DFT results

orthorhombic NiSmSn [Pnma, #62] was studied in r2SCAN meta-GGA, where its shear modulus of elasticity equals 41 GPa and its E-modulus equals 106 GPa.

Within r2SCAN meta-GGA, monoclinic Bi$_3$C$_7$Cs [Pc, #7] is found to have a net spin moment of 0.0 μ_B/atom.

Within r2SCAN meta-GGA, the (001) surface plane of orthorhombic CaS$_5$Si$_2$ [Cmce, #64] is found to have a surface formation energy of 0.1 J m⁻².

Within band alignment (HSE06, as a correction to r2SCAN+rVV10), the (0001) surface plane of trigonal K$_2$TeO$_3$ (potassium tellurite) [P$\bar{3}$, #147] (against: Si) (remark: about 0.6 eV more on a face of like energy) is found to have a HSE06 hole barrier Φ$_h$ from Si at the lowest-energy surface of -0.83 eV and a min(CBO, VBO) vs. Si (HSE06) of -0.83 eV.

The (11$\bar{2}$0) surface plane of rhombohedral ordered In$_{0.6}$Ga$_{0.4}$As [R3m, #160] was studied in r2SCAN+rVV10, where its ionization energy equals 5.1 eV.

The (10-11) surface of Ba6Ca4V6O25 [P-3] was studied in r2SCAN meta-GGA, where its surface formation energy equals 0.6 J m⁻².

Within HSE06 hybrid DFT, Ba4Sc2Hf2O11 [P4/mmm] is found to have a net spin moment of 0.0 μ_B/atom.

Within r2SCAN meta-GGA, CuTaS2 [P-3m1] is found to have an atomic volume of 17 Å^3/atom.

La4O5Te [I-4m2] was studied in HSE06 hybrid DFT, where its calculated bandgap equals 2.1 eV.

The (10-1) surface of Sr5Cu12GeSi6Se24 [C2] was studied in r2SCAN meta-GGA, where its surface formation energy equals 0.3 J m⁻².

Within r2SCAN meta-GGA, triclinic GaH$_3$Rb [P$\bar{1}$, #2] is found to have a shear modulus of elasticity of 5 GPa and an E-modulus of 14 GPa.

The (203) surface plane of monoclinic Ga$_5$N$_7$ZnZr [P2$_1$, #4] was studied in r2SCAN meta-GGA, where its surface formation energy equals 1.8 J m⁻².

The (520) surface plane of cubic AuBaSi [P2$_1$3, #198] was studied in r2SCAN meta-GGA, where its vacuum work function equals 3.1 eV.

skutterudite Ir$_2$Sn$_3$Te$_3$ was studied in r2SCAN+rVV10, where its bulk modulus K equals 98 GPa.

Ba2MgMoO6 [Fm-3m] was studied in r2SCAN meta-GGA, where its atomic volume equals 13 Å^3/atom.

Within r2SCAN meta-GGA, monoclinic GaGePd$_2$ [P2$_1$, #4] is found to have a bulk modulus K of 134 GPa.

Within r2SCAN meta-GGA, tetragonal Li$_2$MgO$_2$ [P4$_2$/nmc, #137] is found to have a net spin moment of 0.0 μ_B/atom.

TaRuTe4 [Pmn21] was studied in r2SCAN meta-GGA, where its bulk modulus K equals 27 GPa.

orthorhombic BO$_4$V$_2$ [Pnma, #62] was studied in r2SCAN meta-GGA, where its shear modulus of elasticity equals 63 GPa and its E-modulus equals 168 GPa.

The (210) surface of HfNiSi [Pnma] (no spin) was studied in r2SCAN meta-GGA, where its surface formation energy equals 2.2 J m⁻².

hexagonal Bi$_2$S$_3$ (bismuth(III) sulfide) [P6$_3$mc, #186] was studied in rev-vdW-DF2, where its barrier height for layer gliding equals 1.95 meV/Å² and its barrier height for layer gliding (at the higher-barrier gap where there are two) equals 1.95 meV/Å².

Within r2SCAN+rVV10, SiSe2 [P-3m1] is found to have a ΔH$_f$ of -0.4 eV atom⁻¹. Experiment gives SiSe2 (Ibam) a formation enthalpy of -0.61 eV/atom (298 K, thermochemical tables).

Within HSE06 hybrid DFT, Ba3Ga2N4 [Pnna] is found to have a calculated bandgap of 2.6 eV.

Within HSE06 hybrid DFT, orthorhombic Ga$_7$K$_2$P$_9$Zn$_2$ [Imm2, #44] is found to have a calculated bandgap of 1.6 eV.